Calculations on manganese diboride (MnB2) in P6/mmm with PET-OMat-S (machine-learned potential) yield an atomic volume of 7.5 A^3/atom. Measurements on it find a volume of 7.93 Å³/atom (diffraction).
With HSE06@PBE, we obtain for a sheet of Sb2SSeI2 (+3% biaxial strain in its plane) an electron affinity χ of 4.28 eV.
Calculations on SnZrSr2O6 in I4/m with PBEsol yield a D_calc of 5.914 g/cc, a nearest-neighbor distance averaged over all atoms of 2.169 Å, a cell length a of 5.720 Å, a c-axis lattice parameter of 8.258 Å and a mean Sn-site bond distance (CN = 6) of 2.061 Å.
Calculations on Bi2TiZr2Mg in Immm (biaxially strained by +1% in the (001) plane) with MACE-MPA-0 (machine-learned potential) (remark: doubtful: it relaxed to a cell whose proportions differ from the given one's by over 8%) yield an E_strained − E_unstrained of 1.475 meV atom⁻¹ and an average in-plane normal stress (+ tensile, − compressive) of 1.051 GPa.
Calculations on Pb2CaBaO6 in P4/mmm with PBEsol yield an atomic volume of 15.5 A^3/atom.
With HSE06, we obtain for NbPb2InO6 in P4/mmm a calculated band gap E_g of 2.07 eV.
Calculations on ordered Sn0.75Ge0.25O in C2/m (at p = 3 GPa) with rev-vdW-DF2 yield a m_e* of 0.33 m_e.
Calculations on zincblende gallium arsenide in F-43m with GFN1-xTB (tight binding) yield a B_0 of 56 GPa. In experiments on it, the bulk modulus is 74.8 GPa (zincblende).
With r²SCAN, we obtain for Hf4Sr2PbBaO12 in I4/mmm (biaxially strained by -0.5% in the (001) plane) (remark: doubtful) a harmonic average of the effective mass of holes over crystal directions of 1.598 m_e.
With PET-OMat-S (machine-learned potential), we obtain for Ni4MnCo2Fe in P-4m2 an atomic volume of 11.1 A^3/atom.
With LDA, we obtain for B2 RuAl in Pm-3m an elastic stiffness coefficient c44 of 139.9 GPa, a Poisson's ratio ν_H in the Hill approximation of 0.282, a longitudinal acoustic velocity (polycrystalline average) of 6.873 km/s, a polycrystalline transverse sound velocity of 3.789 km/s and an elastic Debye temperature θ_D of 535.6 K. Measurements on it find a Poisson's ratio of 0.28 (polycrystal, experimental column of Table 8).
Calculations on V3S4Se2 in P-3m1 (ε_[11-20] = +0.5%, uniaxial) with PBE+D3(BJ) (remark: doubtful) yield a N(E) within ~0.2 eV of E_F of 0.654 states/eV per atom.
Calculations on a nanosheet of ordered InSe0.75S0.25 (strained +0.8% along both in-plane axes) with PBEsol yield a m_e* of 0.18 m_e.
With GFN1-xTB (tight binding), we obtain for ZrSi5C6 in P3m1 a min. optical phonon freq. at Γ (imag. as negative) of 42.07 1/cm.
With BLYP, we obtain for cristobalite-type aluminium phosphate in I-4 a B_0 of 23 GPa. In the lab, AlPO4 (α-quartz type, P3121) shows a bulk modulus of 29.3 GPa (298 K, adiabatic, Hill average from single-crystal constants, ultrasonic pulse).
With PBEsol, we obtain for ZnPb2SeTe2 in P-3m1 (remark: doubtful) a N(E) within ~0.2 eV of E_F of 0.040 states/eV per atom.
With MACE-MPA-0 (machine-learned potential), we obtain for VTaC in P-3m1 an elastic stiffness coefficient c44 of 83.34 GPa, a Poisson's ratio ν_H in the Hill approximation of 0.318, a longitudinal acoustic velocity (polycrystalline average) of 6.233 km/s, a polycrystalline transverse sound velocity of 3.221 km/s and an elastic Debye temperature θ_D of 462.7 K.
With PET-OMat-S (machine-learned potential), we obtain for BiCdS2Cl in Pnma an atomic volume of 24.9 A^3/atom. In the lab, BiCdS2Cl (Pnma) shows a volume of 23.76 Å³/atom (293 K, diffraction).
With GFN1-xTB (tight binding), we obtain for SnSi3 in Fmm2 (-1.5% biaxial strain in the (010) plane) an atomic volume of 25.1 A^3/atom.
With optB88-vdW, we obtain for Al2NiTa in I4/mmm (at p = 1.5 GPa) a calculated band gap E_g of 0.00 eV.
With MACE-MPA-0 (machine-learned potential), we obtain for NbTaY2O8 in Pnc2 (remark: without LO-TO splitting) a top zone-centre optical mode of 805 1/cm.
With PBE, we obtain for Co3Mo3Ta2 in Amm2 a N(E) within ~0.2 eV of E_F of 1.271 states/eV per atom.
Calculations on NiLiNa2O3 in P42/mnm with PBE+U yield a ΔH_f of -1.47 eV atom⁻¹.
Calculations on NiPdFeMn in P4mm with PBEsol yield an atomic volume of 12.5 A^3/atom.